Simulation summary

monoclinic MoSSe (Pm) was studied in LDA, where its hole mass (harmonic mean over directions) equals 0.814 m_e.
A 2D sheet of rhombohedral In<sub>2</sub>TeSe (R3m) (2 layers) was studied in r²SCAN+D3(BJ), where its ionization energy equals 5.71 eV.
tetradymite-type Sb<sub>2</sub>SeTe<sub>2</sub> (R-3m) was studied in PBE0 (remark: doubtful: the step to a band edge, which was taken from another method's bands, may not hold here), where its calculated widest gap near the Fermi level equals 0.862 eV and its calculated gap between filled and empty levels equals 0.862 eV. As measured, Sb2SeTe2 (R-3m) has a band gap of 0.34 eV (296 K, optical transmission).
Within PBEsol, the (11-20) surface of wurtzite GaAs (P63mc) (8.0 Å film) is found to have an ionization energy of 5.22 eV. Experiment gives GaAs (F-43m) an ionisation energy of 5.56 eV.